Computed values

DFT-PBEsol run on MgBeZn2S4 (R3m, rhombohedral), -2.4% uniaxial strain parallel to [1-100] finished: volume = 19 Å³ per atom
DFT-PBEsol run on KEuHfNbO6 (F-43m, cubic) finished: volume = 13 Å³ per atom
PET-OMat-S+D3(BJ) (machine-learned potential) run on HfSiC2 (P63mc, hexagonal) finished: volume = 13 Å³ per atom
DFT-PBEsol run on Al3PAsSb (P3m1, trigonal) finished: volume = 24 Å³ per atom
PET-OMat-S (machine-learned potential) run on NiFe (R-3m) finished: volume = 11 Å³ per atom [experimental value: NiFe (P4/mmm): volume 11.49 Å³/atom (diffraction)]
DFT-PBEsol run on YInN2 (P4/mmm) finished: volume = 13 Å³ per atom
r2SCAN+rVV10 run on Ge2BiGaTe5 (P3m1, trigonal) finished: volume = 29 Å³ per atom
SevenNet-0 (machine-learned potential) run on Li3Ag3Sn2 (Pmm2, orthorhombic) finished: volume = 18 Å³ per atom
DFT-PBE run on AlZrCN (P4/mmm), +0.75% biaxial strain in the (001) plane finished: volume = 11 Å³ per atom
PET-MAD-S 1.6 (machine-learned potential) run on PbF2 (Fm-3m), started as Aea2 finished: volume = 17 Å³ per atom [experimental value: volume 17.38 Å³/atom (diffraction)]
DFT-PBE run on ordered InP0.2As0.8 (Cm, monoclinic) finished: volume = 29 Å³ per atom
optB88-vdW run on TaWRu3Co3 (P4mm, tetragonal), +0.75% isotropic strain within the (001) plane finished: volume = 13 Å³ per atom
SevenNet-l3i5 (machine-learned potential) run on BaCaTi2O6 (P4/mmm, tetragonal) finished: volume = 12 Å³ per atom
MACE-MPA-0 (machine-learned potential) run on FeCo3 (Cmmm, orthorhombic), -1.2% isotropic strain within the (001) plane finished: volume = 11 Å³ per atom
DFT (LDA) run on Li3In (Fm-3m, cubic) finished: volume = 17 Å³ per atom
PW91 run on WN (F-43m) finished: volume = 13 Å³ per atom [experimental value: WN (P-6m2): volume 10.23 Å³/atom (diffraction)]